Calculated properties

Crystal; Space group; Case; Method; Remark; Result; observed
CdZn3S3Se; No. 6; (001) biaxial strain, ε = +1.5%; GGA-PBEsol; without LO-TO splitting; top optical phonon 323 cm-1; -
tetragonal La2CoO4; I4/mmm; +1% uniaxial strain along [100]; GGA-PBE; doubtful; net moment 0.30 μB/atom; -
hafnium carbide (Hf6C5); No. 12; -; LDA; doubtful: it includes the strain energy of another functional's geometry; energy of formation -0.99 eV/atom; -
Na9Sn4 intermetallic; No. 63; -; r²SCAN+rVV10; -; volume 27.5 Å³/atom; volume = 28.99 Å³/atom (diffraction)
SiGeO4; No. 65; -; SCAN; -; volume 8.6 Å³/atom; -
NaBaGaF6; P312; -; PET-MAD-S 1.6 (machine-learned potential); -; "shear modulus (Hill average) 21.31 GPa; Young's modulus (Hill average) 56.20 GPa; elastic constant C11 79.46 GPa; elastic constant C12 41.88 GPa; elastic constant C13 39.20 GPa; elastic constant C33 67.30 GPa"; -
WMoS3Se; P3m1; +0.8% biaxial strain in the (0001) plane; PBE+D3(BJ); -; volume 18.1 Å³/atom; -
tantalum vanadium niobium oxide (TaVNb2O10); No. 1; -4.5% biaxial strain in (010), no Poisson relaxation; MACE-MPA-0 (machine-learned potential); -; "energy relative to the unstrained cell 57.59 meV/atom; mean in-plane stress, positive in tension -13.49 GPa"; -